When aluminum nitride (biaxially strained by -1% in the (0001) plane) is calculated with PET-OMat-S (machine-learned potential), the volume is 10.5 Å³/atom. Experimentally, unstrained AlN (P63mc) has a volume of 10.43 Å³/atom (diffraction).
When half-Heusler AlLiSi (biaxially strained by +1% in the (110) plane) is calculated with PBEsol, the volume is 17.5 Å³/atom. Experiment gives unstrained AlLiSi (F-43m) a volume of 17.38 Å³/atom (diffraction).
When InGa2AlP4 (P-42m) is calculated with PBEsol, the theoretical smallest direct gap is 1.370 eV.
When MoP (P-6m2) (at 8 GPa) is calculated with PET-OMAD-S (machine-learned potential), the volume is 13.6 Å³/atom. In experiments on MoP (P-6m2) at ambient pressure, the volume is 14.35 Å³/atom (diffraction).
We ran PBE on antifluorite sodium selenide and found that its electron effective mass is 0.23 m_e.
We ran PET-OMAD-S (machine-learned potential) on Cd4Te3S (Cm) and found that its shear modulus (Hill average) is 13.49 GPa, its Young's modulus (Hill average) is 36.67 GPa, its highest zone-centre vibration of the computed cell is 245.7 cm⁻¹, its energy of mixing from CdS and CdTe in the P63mc structure is 28.88 meV/atom, its Poisson's ratio (Hill average) is 0.359 and its longitudinal speed of sound in a polycrystal is 3.291 km/s.
When NiAs-type NiTe (P63/mmc) is calculated with r2SCAN, the volume is 18.3 Å³/atom. Experimentally, it has a volume of 18.15 Å³/atom (diffraction).
When CaF2-type nickel disilicide (2 GPa) is calculated with LDA, the volume is 12.7 Å³/atom. Measurements on NiSi2 (Fm-3m) at ambient pressure find a volume of 13.17 Å³/atom (diffraction).
When GeSi3 (P3m1) (-0.5% uniaxial strain along [0001]) is calculated with Tersoff (force field), the energy relative to the unstrained cell is 0.268 meV/atom and the uniaxial stress, positive in tension is -0.831 GPa.
When HgK2O2 (I4/mmm) is calculated with r2SCAN, the theoretical band gap is 2.48 eV.
When NbTaN (P4/nmm) is calculated with PBEsol, the density of states within about 0.2 eV of the Fermi level is 0.549 states/eV per atom, the shear modulus (Hill average) is 117.9 GPa, the Young's modulus (Hill average) is 309.1 GPa, the elastic constant C11 is 459.6 GPa, the elastic constant C12 is 185.2 GPa and the elastic constant C13 is 188.2 GPa.
We ran PBEsol on rock salt lithium chloride (biaxially strained by +3.6% in the (001) plane) and found that its energy relative to the unstrained cell is 7.450 meV/atom and its mean in-plane stress, positive in tension is 2.009 GPa.